First-principles data

The (001) surface of Rb2SrSnTe4 (I-42m) (19.9 Å film) was studied in PBEsol+D3(BJ), where its ionization energy equals 5.02 eV.
Within WC, Ni$_\text{Co}$ (site 7 of 7) in Co$_7$Cu$_3$ (P3m1) (14.3% Ni doping) is found to have a density of states within about 0.4 eV of the Fermi level of 0.871 states/eV per atom, a spin polarisation near the Fermi level of -55.23 %, a net spin moment of the cell of 10.13 μB and a largest spin moment on one atom of 1.667 μB.
The (100) surface of Ti8AlSb2 (C2/m) (13.3 Å film) was studied in HISS, where its density of states within about 0.2 eV of the Fermi level equals 0.691 states/eV per atom.
A (110) thin film of Al$_4$BaGa$_2$ (ca. 9 Å thick, in the ordered crystal's own setting, outermost Ga sites occupied by Si) was studied in DFT-PBEsol (remark: doubtful), where its density of states within about 0.2 eV of the Fermi level equals 0.274 states/eV per atom.
The (110) surface of inverse Heusler Mn2CoGa (F-43m) (4.0 Å film) was studied in PBEsol+SOC, where its surface energy equals 2.42 J/m².
Within OFR2, CeAl2Ge2 (P-3m1) is found to have a magnetic moment of 0.21 μB per atom.
InCrO3 (R-3) was studied in r2SCAN+rVV10, where its hole mass (harmonic mean over directions) equals 2.250 m_e and its largest spin moment on one atom equals 2.593 μB. In experiments on InCrO3 (Pnma), the ordered moment is 2.5 μB (for Cr, 1.5 K, neutron powder diffraction).
Within PET-MAD-S 1.6 (machine-learned potential), As$_{13}$Br$_2$La$_{26}$Te$_{11}$ (P1) (pair in the close arrangement) is found to have an interaction energy of the pair (negative for attraction) of 0.055 eV.
ordered Hg$_{0.6}$Zn$_{0.4}$Te (C2) was studied in DFT-HSE06, where its volume equals 32.6 Å³ per atom.
A sheet of HfZrS4 (C2/m) (2 layers) was studied in rev-vdW-DF2, where its ionization energy equals 6.63 eV.
A (001) thin film of Ag$_4$Cu$_5$ (~12 Å thick ({531} of the parent cubic lattice), outermost Ag replaced by Al) was studied in HSE03, where its density of states within about 0.2 eV of the Fermi level equals 0.294 states/eV per atom.
Within SevenNet-l3i5 (machine-learned potential), Ag$_4$Al$_7$ (C2/m) is found to have a formation energy of -0.03 eV per atom.
Neutral V$_\text{W}$ (site 3 of 4) in NbTa$_2$W$_4$ (Cm) (28-atom simulation cell) was studied in DFT-HSE06, where its density of states within about 0.4 eV of the Fermi level equals 0.613 states/eV per atom.
Within DFT-r2SCAN, neutral V$_\text{Zr}$ (site 1 of 2) in Mo$_3$N$_6$TiZr$_2$ (P312) (36-atom simulation cell) is found to have a density of states within about 0.4 eV of the Fermi level of 0.363 states/eV per atom.
The (110) surface of PtNiAl2 (Fm-3m) (4.2 Å film) was studied in PBEsol+DMFT, where its largest lasting moment of a d shell in the paramagnet equals 0.121 μB, its largest instantaneous moment of a d shell equals 0.973 μB and its mass enhancement of the quasiparticles equals 1.212.
the Al$_2$CoNi$_2$(001) surface (I4/mmm) (7.2 Å slab) was studied in HISS, where its calculated band gap equals 0.00 eV.
Neutral V$_\text{C}$ (site 2 of 7) in C$_7$Hf$_3$Nb$_3$Ti (Cm) (relative to the pure elements, supercell of 42 atoms) was studied in r2SCAN+SOC (remark: doubtful: it includes the strain energy of another functional's geometry), where its formation energy equals -0.04 eV.
Si$_\text{Al}$ in AlGeO$_5$Y (Pbam) (1/4 substitution) was studied in DFT-PBEsol, where its substitution energy equals 2.76 eV.
the NZr$_2$(10$\bar{1}$0) surface (P$\bar{3}$m1) (11.3 Å slab) was studied in DFT-PBEsol, where its calculated band gap equals 0.00 eV.
Within DFT-PBEsol, F$_6$GeTe$_2$Zn$_3$ (C2) is found to have a calculated widest gap near the Fermi level of 1.806 eV and a calculated gap between filled and empty levels of 1.806 eV.
Ti$_\text{In}$ in AlInMgTe$_4$ (I$\bar{4}$) (1/5 substitution) was studied in DFT-r2SCAN, where its substitution energy equals -0.08 eV.
Within DFT-r2SCAN, the (010) surface of CdHgS2 (Pmc21) (7.2 Å film) is found to have a calculated smallest direct gap of 1.354 eV.
Bi substituting for Te in USbTe (P4/nmm) (1 in 8) was studied in DFT-PBEsol, where its substitution energy equals 1.30 eV.
Within v2-sregTM, a (110) film of ZrPd2In (about 9 Å thick) is found to have a work function of 4.03 eV.
Within DFT-PBEsol, Sb$_\text{Mn}$ in MnNi$_3$S$_4$ (P$\bar{4}$3m) (1/4 substitution) is found to have a substitution energy of 5.14 eV.
Within WC, GaSc$_3$ (Pm$\bar{3}$m) is found to have a formation energy of -0.34 eV per atom.
Al$_\text{Si}$ in InNaO$_6$Si$_2$ (C2/c) (1/8 substitution) was studied in DFT-r2SCAN, where its net spin moment of the cell equals 1 μB and its largest spin moment on one atom equals 0.648 μB.
the ordered CdS$_{0.75}$Te$_{0.25}$(010) surface (Cm) (10.6 Å slab) was studied in r2SCAN+rVV10, where its ionization energy equals 5.98 eV.
O$_\text{C}$ (site 3 of 3) in C$_5$Ta$_3$Zr$_2$ (R$\bar{3}$m) (20% O doping) was studied in DFT-r2SCAN (remark: doubtful), where its lattice constant c equals 39.73 Å.
Within HISS, the perovskite GaO$_3$Y(100) surface (5.5 Å slab) is found to have a calculated smallest direct gap of 4.973 eV.
The (010) surface of Zr3Ti2N5 (Immm) (6.7 Å film) was studied in SOGGA (remark: doubtful: it includes the strain energy of another functional's geometry), where its surface energy equals 1.57 J/m².
Br$_\text{Cl}$ (site 4 of 4) in Cl$_4$CuLi$_3$ (R3m) (1/16 substitution) was studied in DFT-r2SCAN, where its substitution energy equals 0.49 eV.